## SrCaAlTaO6 (space group I-4)
r2SCAN results
net magnetic moment: 0.0 μB/atom

## delafossite CuGaO2 (space group R-3m)
HSEsol results
net magnetic moment: 0.0 μB/atom

## CrVO4-type indium orthophosphate (space group Cmcm, orthorhombic)
HSE06 results
calculated band gap: 4.5 eV
expt.: band gap = 4.5 eV (orthorhombic)

## N6Ta5 (space group C2/m, monoclinic), slab: large
r2SCAN results
adsorption energy of H by r2SCAN: -0.33 eV

## Al2TeSe2 (space group Cc)
the study of doping limits (r2SCAN+rVV10, against HSE06's band edges) results
n-type doping limit below the conduction-band bottom: 0.25 eV

## Sr7CuTa4V4O24 (space group P1)
r2SCAN+U results
bulk modulus: 154 GPa

## Be3Ir4V (space group Pmmn, orthorhombic)
r2SCAN results
calculated band gap: 0.0 eV

## NaSr2(SO4)2(OH) (space group P3121)
r2SCAN results
formation energy: -2.2 eV/atom

## Ni2Si4O11 (space group P1)
r2SCAN+U results
net magnetic moment: 0.2 μB/atom

## BCdO3Rb (space group P213, cubic)
HSE06 results
calculated band gap: 3.4 eV

## chalcopyrite As2MgSn, Li substituting for Mg
the study of a defect (r2SCAN+rVV10, against HSE06's band edges) results
defect's formation energy in mid-gap, under the growth that favours it: 0.58 eV

## ordered Ga0.5Al0.5Sb (space group Pmm2, orthorhombic)
r2SCAN results
calculated least direct gap: 0.94 eV

## Ba13W10O39 (space group R-3m)
r2SCAN results
remark: the magnetic order is undecided
largest atomic moment: 0.37 μB
magnetisation: 0.00 T
size of the spin polarisation at Fermi level: 0.00 %
lead of parallel spins over the best other order: -3 meV per magnetic atom

## CdMg2S5Zn2 (space group Pm, monoclinic)
derived from a search for surface states (r2SCAN) results
remark: may differ on a face or cut of like energy
share of the crystal's semilocal gap that the face keeps: 91 %

## HO4SeY3 (space group C2, monoclinic)
G₀W₀@r2SCAN (with r2SCAN's spin-orbit coupling added) results
calculated least direct gap by G0W0 with spin-orbit coupling: 3.83 eV
calculated excess of the least direct gap over the band gap by G0W0 with spin-orbit coupling: 0.00 eV

## Mg2NaS4Y (space group P2/c, monoclinic)
r2SCAN results
static permittivity that screens a point charge: 17.9

## Li3Zr6O2 (space group P-3m1)
r2SCAN results
volume: 19 Å³/atom

## Hf3In2N4 (space group P-3m1, trigonal)
r2SCAN results
density: 10.05 g/cm³
cohesive energy: 6.16 eV/atom
states at Fermi level: 0.194 per eV per atom

## Ge3SiV4Zr4 (space group P4mm, tetragonal)
r2SCAN results
shear modulus: 85 GPa
Young's modulus: 210 GPa

## Pt5SbY (space group R-3, rhombohedral)
r2SCAN results
surface energy of the lowest termination of the easiest face: 0.72 J/m²
work function of the lowest termination of the easiest face: 4.60 eV

## Sc2Hf2ZrSi3 (space group Cmcm), (312) surface
r2SCAN results
surface energy: 1.8 J/m2

## perovskite barium zirconium trisulfide
r2SCAN+rVV10 results
shear modulus: 36 GPa
Young's modulus: 95 GPa
expt.: Young's modulus = 84.2 GPa (single crystal, nanoindentation)

## Ge6SiTe7 (space group R-3, rhombohedral)
r2SCAN+rVV10 results
formation energy: 0.0 eV/atom

## cadmium germanium nitride (space group I-42d, tetragonal)
HSEsol results
volume: 13 Å³/atom

## strontium pyrotantalate (space group Cmc21, orthorhombic)
r2SCAN+rVV10 results
bulk modulus: 117 GPa

## F7HgPa (space group P21/m, monoclinic)
r2SCAN+rVV10 results
volume: 13 Å³/atom

## C2Mo4Ni (space group I4/mmm, tetragonal)
r2SCAN results
density: 9.21 g/cm³
energy above competing phases: 202 meV/atom
cohesive energy: 5.97 eV/atom
states at Fermi level: 0.78 per eV per atom

## BiLa4O21Rb3Ta4Ti (space group P21/m, monoclinic)
PBEsol results
net magnetic moment: 0.0 μB/atom

## AlFH3NO6P2 (space group P3, trigonal)
r2SCAN results
shear modulus: 35 GPa
Young's modulus: 85 GPa

## Pd (space group Fm-3m)
r2SCAN results
largest atomic moment: 0.44 μB
magnetisation: 0.32 T
size of the spin polarisation at Fermi level: 79 %
lead of parallel spins over the best other order: 11.7 meV per magnetic atom

## BaZnOTe (space group Cmcm)
r2SCAN results
net magnetic moment: 0.0 μB/atom

## Ag32AuF40Li7 (space group P1, triclinic)
r2SCAN results
density: 7.09 g/cm³
energy above competing phases: 25 meV/atom
cohesive energy: 3.25 eV/atom